First-principles data

When K3Ir4Sb4 (I-43m) is calculated with r²SCAN, the E_f is -0.32 eV per atom.

When ThBe2Ge2 (P-3m1) is calculated with r²SCAN, the E_f is -0.29 eV per atom.

When Cs3Sn2Sb2Br (I4cm) is calculated with r2SCAN+rVV10, the E_f is -0.82 eV per atom.

When Mg7Bi (P-6m2) is calculated with r²SCAN, the E_f is -0.03 eV per atom.

When La2TeI (R-3m) is calculated with r2SCAN+rVV10, the E_f is -1.50 eV per atom.

When Mg4BeSi10O25 (Ccc2) is calculated with r²SCAN, the E_f is -3.00 eV per atom.

We ran r2SCAN+rVV10 on Pb4O3I2 (C222) and found that its E_f is -1.09 eV per atom.

We ran r²SCAN on BaW2P2 (Amm2) and found that its E_f is -0.62 eV per atom.

We ran optB86b-vdW on ordered Ta0.5Nb0.5S2 (P2/m) and found that its E_f is -1.11 eV per atom.

When Na4In2PbSn (Pmmm) is calculated with r2SCAN+rVV10, the E_f is -0.18 eV per atom.

We ran r²SCAN on BaCaPd4 (F-43m) and found that its E_f is -0.64 eV per atom.

When Ca2LaHF6 (I4/mmm) is calculated with r²SCAN, the E_f is -3.79 eV per atom.

Experiment gives NaIO3 (Pnma) a formation enthalpy of -481.8 kJ/mol, or -0.9987 eV/atom (298.15 K, National Bureau of Standards evaluation of thermochemical measurements). When NaIO3 (R3c) is calculated with r²SCAN, the E_f is -0.92 eV per atom.

We ran r²SCAN on La4OsI4 (C2/c) and found that its E_f is -1.21 eV per atom.

We ran r²SCAN on ZrZnAl2 (P4_2/mmc) and found that its E_f is -0.52 eV per atom.

When TiTaN3 (R3c) is calculated with r²SCAN, the E_f is -1.34 eV per atom.

We ran r2SCAN+rVV10 on Cs2GeTeS2 (C2/m) and found that its E_f is -1.04 eV per atom.

When Tl4SiO4 (I41/a) is calculated with HSE06, the E_f is -1.40 eV per atom.

When V4AlGeC2 (Pmma) is calculated with r²SCAN, the E_f is -0.56 eV per atom.

When Bi2Mg2Te5 (P-3m1) is calculated with rev-vdW-DF2, the E_f is -0.50 eV per atom.

When LaGaSe2 (R-3m) is calculated with r²SCAN, the E_f is -1.45 eV per atom.

We ran r²SCAN on Mg3Rh5 (Im-3m) and found that its E_f is -0.30 eV per atom.

We ran r2SCAN+rVV10 on TlIn2Cl3 (Cmcm) and found that its E_f is -1.07 eV per atom.

We ran r²SCAN on V3Fe3H (P4/mmm) and found that its E_f is -0.11 eV per atom.